Simulation summary

[vdW-DF3-opt1] Ta2Nb2SiC2 (space group R3m): density of states within about 0.2 eV of the Fermi level = 0.614 states/eV per atom
[DFT-r2SCAN] CrB-type VB (space group Cmcm), -2.25% uniaxial strain along [100]: density of states within about 0.2 eV of the Fermi level = 0.287 states/eV per atom, mean Fermi velocity = 4.295 10⁵ m/s, energy relative to the unstrained cell = 7.112 meV/atom, uniaxial stress, positive in tension = -11.30 GPa
[MS-PBEl] Cu2HgPbSe2Te2 (space group C2): density of states within about 0.2 eV of the Fermi level = 0.255 states/eV per atom
[revTPSS] Zr3O (space group P6322): density of states within about 0.2 eV of the Fermi level = 0.703 states/eV per atom
[DFT-HSE06] rhombohedral AgSbTe2: density of states within about 0.2 eV of the Fermi level = 0.166 states/eV per atom, mean Fermi velocity = 6.086 10⁵ m/s
[HSE12s] Sr2PtCoSi2 (space group P-4m2): density of states within about 0.2 eV of the Fermi level = 0.261 states/eV per atom
[DFT (LDA)] TiPt3Au2 (space group Cmmm): density of states within about 0.2 eV of the Fermi level = 0.502 states/eV per atom
[DFT-r2SCAN] Al4NP2Sb (space group Amm2): density of states within about 0.2 eV of the Fermi level = 0.124 states/eV per atom
[DFT (LDA)] ordered Al0.5Ga0.5 (space group R-3m), under biaxial strain of -1.5% in the (0001) plane: density of states within about 0.2 eV of the Fermi level = 0.395 states/eV per atom, mean Fermi velocity = 13.99 10⁵ m/s
[vdW-DF2] IrSi2 (space group Fm-3m): density of states within about 0.2 eV of the Fermi level = 0.392 states/eV per atom, mean Fermi velocity = 7.431 10⁵ m/s, shear modulus (Hill average) = 18.69 GPa, Young's modulus (Hill average) = 53.61 GPa, elastic constant C11 = 155.5 GPa, elastic constant C12 = 125.0 GPa
[DFT-HSE06] Ni3Sb2 (space group Ibam), under biaxial strain of +1% in the (001) plane: density of states within about 0.2 eV of the Fermi level = 0.328 states/eV per atom, energy relative to the unstrained cell = 1.892 meV/atom, mean in-plane stress, positive in tension = 1.968 GPa
[DFT (LDA)] L12 Fe3Ge, under biaxial strain of +1% in the (001) plane: density of states within about 0.2 eV of the Fermi level = 0.940 states/eV per atom, mean Fermi velocity = 2.118 10⁵ m/s, spin polarisation near the Fermi level = -67.60 %, largest spin moment on one atom = 2.183 μB; vs expt.: unstrained Fe3Ge (Pm-3m): ordered moment = 2.2 μB (for Fe, magnetization and Mossbauer spectroscopy)
[r²SCAN+rVV10] Cs2CuNiCl6 (space group P-3m1): density of states within about 0.2 eV of the Fermi level = 0.517 states/eV per atom, spin polarisation near the Fermi level = -100 %, largest spin moment on one atom = 1.582 μB
[vdW-DF3-opt2] A15 Nb3Pt: density of states within about 0.2 eV of the Fermi level = 1.314 states/eV per atom
[DFT-HSE06] BaMgAl3 (space group I-4m2): density of states within about 0.2 eV of the Fermi level = 0.285 states/eV per atom, shear modulus (Hill average) = 37.74 GPa, Young's modulus (Hill average) = 89.53 GPa, elastic constant C11 = 83.43 GPa, elastic constant C12 = 27.50 GPa, elastic constant C13 = 28.78 GPa
[DFT-r2SCAN] CaLaZn (space group I4mm), [100] axis strained by +1.6%, remaining dimensions unchanged: density of states within about 0.2 eV of the Fermi level = 0.891 states/eV per atom, mean Fermi velocity = 2.724 10⁵ m/s, energy relative to the unstrained cell = 1.399 meV/atom, uniaxial stress, positive in tension = 0.886 GPa
[r²SCAN+D3(BJ)] Ni5AlSe2 (space group I4/mmm): density of states within about 0.2 eV of the Fermi level = 0.518 states/eV per atom
[DFT-r2SCAN] PtFeP2 (space group P21/m): density of states within about 0.2 eV of the Fermi level = 0.321 states/eV per atom, spin polarisation near the Fermi level = 52.16 %, largest spin moment on one atom = 0.484 μB
[r²SCAN+SOC] Ta4InSnC2 (space group P-6m2): density of states within about 0.2 eV of the Fermi level = 0.407 states/eV per atom
[DFT (LDA)] TiNi2Si3 (space group R3m): density of states within about 0.2 eV of the Fermi level = 0.291 states/eV per atom
[optPBE-vdW] MgTaOs2 (space group P4/mmm): density of states within about 0.2 eV of the Fermi level = 0.674 states/eV per atom, mean Fermi velocity = 4.299 10⁵ m/s
[SCAN] Pd6S (space group R-3m): density of states within about 0.2 eV of the Fermi level = 0.827 states/eV per atom
[mBEEF] TaMoSi2C4 (space group P3m1): density of states within about 0.2 eV of the Fermi level = 0.390 states/eV per atom
[DFT-r2SCAN] Ba3Ag3AuIn2 (space group Cm), under biaxial strain of -1% in the (100) plane: density of states within about 0.2 eV of the Fermi level = 0.651 states/eV per atom, energy relative to the unstrained cell = 1.279 meV/atom, mean in-plane stress, positive in tension = -0.588 GPa
[DFT-PBEsol] Sc2TiGe (space group Cmcm), on the lattice of TiNb2Ge: density of states within about 0.2 eV of the Fermi level = 1.210 states/eV per atom, spin polarisation near the Fermi level = -14.29 %, largest spin moment on one atom = 0.632 μB
[WC] Cu3MnSe2S2 (space group Cmm2): density of states within about 0.2 eV of the Fermi level = 0.348 states/eV per atom, spin polarisation near the Fermi level = 99.23 %, largest spin moment on one atom = 2.141 μB
[TASK] In4NAs2Sb (space group R3m), -2% axial strain in the [0001] direction: density of states within about 0.2 eV of the Fermi level = 0.095 states/eV per atom
[TM] NaInAs (space group C2/m), under biaxial strain of +0.5% in the (001) plane: density of states within about 0.2 eV of the Fermi level = 0.078 states/eV per atom
[rMS-RPBEl] Ti (space group P6/mmm), +0.5% uniaxial strain along [0001] (remark: doubtful: the average over energy may be far from the value at the Fermi level itself, and can even change the other way): density of states within about 0.2 eV of the Fermi level = 0.874 states/eV per atom
[r²SCAN+SOC] Ba2Pt3CuSn4 (space group P-4m2), pressurized to 1 GPa: density of states within about 0.2 eV of the Fermi level = 0.470 states/eV per atom
[DFT-r2SCAN] Ag7Cu (space group R-3m), under biaxial strain of -1% in the (0001) plane: density of states within about 0.2 eV of the Fermi level = 0.256 states/eV per atom, mean in-plane stress, positive in tension = -1.905 GPa
[DFT-r2SCAN] CdGa2 (space group I4/mmm): density of states within about 0.2 eV of the Fermi level = 0.346 states/eV per atom, mean Fermi velocity = 13.29 10⁵ m/s